Computed values

compound, space group, lab value, method, remark, result
Ni₃Mn₂TiSb₃, "Imm2, no. 44", -, r²SCAN, -, maximum magnetic moment on an individual atom 4.02 μ_B; Js 0.68 T; Fermi-level spin polarization magnitude 100 %; energetic preference for ferromagnetism over the lowest-lying alternative ordering 50 meV per magnetic atom
MoTlCl₆, "Cm, no. 8", -, HSE06, -, maximum magnetic moment on an individual atom 0.67 μ_B; Js 0.00 T; energetic preference for ferromagnetism over the lowest-lying alternative ordering -24 meV per magnetic atom
CrFeCoO₄, "Imma, no. 74", "CrFeCoO4 (spinel, Fd-3m): saturation moment per atom = 0.143 μB (4 K)", r²SCAN, -, maximum magnetic moment on an individual atom 3.57 μ_B; Js 0.16 T; energetic preference for ferromagnetism over the lowest-lying alternative ordering -282 meV per magnetic atom
Ni₄TiTe, "F-43m, no. 216", -, r²SCAN, -, maximum magnetic moment on an individual atom 0.44 μ_B; Js 0.30 T; Fermi-level spin polarization magnitude 1 %; energetic preference for ferromagnetism over the lowest-lying alternative ordering 16 meV per magnetic atom
VRaF₆, "R-3m, no. 166", -, r2SCAN+U, the magnetic order is undecided, maximum magnetic moment on an individual atom 0.78 μ_B; Js 0.10 T; energetic preference for ferromagnetism over the lowest-lying alternative ordering 0.0 meV per magnetic atom
WCrO₃F₃, "P1, no. 1", -, r2SCAN+U, -, maximum magnetic moment on an individual atom 2.34 μ_B; Js 0.00 T; energetic preference for ferromagnetism over the lowest-lying alternative ordering -9 meV per magnetic atom
V₂CoO₆, "P-1, no. 2", "V2CoO6 (C2/m): ordered moment = 4.77 μB (for Co, 4 K, neutron powder diffraction), saturation moment per atom = 0.5 μB (powder, in a saturating field, 2 K, SQUID-VSM)", r2SCAN+U, -, maximum magnetic moment on an individual atom 2.57 μ_B; Js 0.00 T; energetic preference for ferromagnetism over the lowest-lying alternative ordering -4 meV per magnetic atom
Co₂Rb₄F₁₁, "I4mm, no. 107", -, r2SCAN+U, the magnetic order is undecided, maximum magnetic moment on an individual atom 0.91 μ_B; Js 0.04 T; energetic preference for ferromagnetism over the lowest-lying alternative ordering 0.0 meV per magnetic atom